Simulation summary

Experiment gives S1 Sb2 Se2 (alloy, Pnma) a band gap of 1.25 eV (nanostructure, optical absorption). Calculations on S1 Sb2 Se2 [Pnma] with r2SCAN+rVV10 yield a computed band gap of 1.19 eV.
Calculations on Al7O2F17 [C2] (start: r²SCAN) with GW (G0W0 from r2SCAN) yield a computed band gap of 10.76 eV.
In the lab, Ti2O3 (R-3c) shows a band gap of 0.1 eV. With HSE, we obtain for bixbyite titanium(III) oxide a computed band gap of 1.62 eV.
With r2SCAN+rVV10, we obtain for Ta₇BiP (tantalum bismuth phosphide) [Pmmn] a computed band gap of 0.00 eV.